First-principles data

NaFeF3 (sodium iron trifluoride) in #63, no spin by PBE -> lattice constant a 3.048 Å, b 9.980 Å, length of lattice vector c 7.306 Å, D_calc 4.059 g/cc, mean nearest-neighbour distance 2.049 Å [experiment: NaFeF3 (Cmcm): a = 3.138, b = 10.209, c = 7.459 Å (on the paper's own axes)]
Bi2MgO5 in #63, at 9 GPa by PBEsol -> lattice constant a 4.195 Å, b 10.39 Å, length of lattice vector c 10.53 Å, D_calc 7.559 g/cc, mean nearest-neighbour distance 2.073 Å, distance from oxygen to the closest atom in its first coordination shell 1.971 Å